HSE06@PBE run on rhombohedral LiBiO₃ (R3̄c), (112̄0) face, 10.8 Å thick layer finished: computed smallest valence-to-conduction band gap at the same k-point = 1.246 eV [measured: bulk LiBiO3 (Pccn): optical gap = 1.7 eV (diffuse reflectance)]
PBEsol run on cubic Laves phase CaNi₂, neutral Ni vacancy, 24 atoms/cell finished: electronic density of states near the Fermi level (within about 0.4 eV) = 0.784 states/eV per atom
HSE06@PBE run on Janus SnSSe, sheet, 2-layer (remark: doubtful) finished: ionization potential = 6.83 eV
PBEsol run on rutile-type NiF₂, S substitutional on F, -0.8% biaxial strain in the (001) plane, 1/16 doping finished: ΔE_sub = 3.50 eV
PBE run on inverse spinel Mg₂TiO₄ (Imma) finished: a = 5.985 Å, lattice parameter b = 6.018 Å, cell parameter along the c axis = 8.541 Å
LDA run on trigonal BeMgO₂ (P3m1), (112̄0) face, 9.1 Å thick layer (remark: doubtful: it includes the strain energy of another functional's geometry) finished: surface energy = 0.78 J m⁻²
PBEsol run on baddeleyite-type TiO₂ (P2₁/c), (001) face, 7.4 Å thick layer finished: electron affinity = 4.84 eV [measured: TiO2 (phase not stated): electron affinity = 4.1 eV]
LDA run on orthorhombic BAl₂As₂Sb (Imm2), (100) face, 5.8 Å thick layer finished: electron affinity = 5.12 eV
MACE-MPA-0+D3(BJ) (machine-learned potential) run on trigonal Mo₂SSe₂Te (P3m1), Sb substitutional on Te, 1 in every 4 substituted finished: ΔE_sub = 0.50 eV
PBE run on monoclinic AlCu (C2/m), (100) face, 17.3 Å thick layer finished: electronic density of states near the Fermi level (within about 0.2 eV) = 0.319 states/eV per atom
optB86b-vdW run on rucklidgeite (PbBi₂Te₄) (R3̄m), sheet, number of layers: 1 finished: computed band gap = 1.03 eV [measured: PbBi2Te4 (R-3m): band gap = 0.23 eV (an indirect gap, at 17 K, by angle-resolved photoemission, on a single crystal)]
PET-OMat-S (machine-learned potential) run on cubic Sn₄Te₃S (Pm3̄m) finished: bulk modulus = 37 GPa
PBE run on monoclinic HfSi₂N₄ (Pm) finished: average distance from Hf to its 4 nearest neighbors = 2.023 Å
PBE run on hexagonal Ti₂GaAs₃ (P6̄m2), Be substitutional on Ga, 1 in every 4 substituted finished: electronic density of states near the Fermi level (within about 0.4 eV) = 0.565 states/eV per atom
r²SCAN run on rhombohedral MnS (R3̄m), neutral interstitial H atom, 28-atom simulation cell, Mn-rich chemical potentials finished: formation enthalpy = 2.02 eV
PBE run on monoclinic In₄S₅Se (C2) (remark: without LO-TO splitting) finished: top zone-centre optical mode = 310 cm^-1
PBEsol run on ScTiN2 (P3m1), S substituting for N (site 1 of 6), 16.7% S finished: electronic density of states near the Fermi level (within about 0.4 eV) = 0.318 states/eV per atom
WC run on rhombohedral ScZnInO₄ (R3m) (remark: doubtful: it includes the strain energy of another functional's geometry) finished: formation energy per atom = -2.32 eV atom⁻¹
MACE-MPA-0 (machine-learned potential) run on 1T-TiSe2 (P-3m1), neutral Li interstitial, 27-atom cell, Se-rich (remark: doubtful: it includes the strain energy of another functional's geometry) finished: formation enthalpy = -1.45 eV
PBE run on marcasite-type FeP2 (Pnnm), (010) surface, 14.1 Å film (remark: doubtful) finished: electron affinity = 5.13 eV
LDA run on HgZnSe2 (R3m), (11-20) surface, 6.2 Å film finished: computed band gap = 1.20 eV
PBEsol run on alpha-Li₃N, neutral Li vacancy (6-fold site), 32 atoms/cell finished: largest atomic spin magnetic moment = 0.290 Bohr magnetons
PBEsol run on trigonal Fe₂ZnHgSb₄ (P3̄m1), neutral Zn antisite on the Sb site (site 3 of 4), 48 atoms/cell finished: mean outward displacement of first-shell atoms from the defect site = -0.079 Å, largest displacement of a host atom = 0.178 Å
PBE run on Ge3Si7 (C2), neutral Ge-on-Si antisite (site 3 of 4), 30-atom cell finished: computed maximum gap around the Fermi energy = 0.602 eV, computed E_gap (HOMO-LUMO) = 0.602 eV [measured: Si0.70Ge0.30 (alloy, amorphous): optical gap = 1.5 eV (film, hydrogenated amorphous alloy)]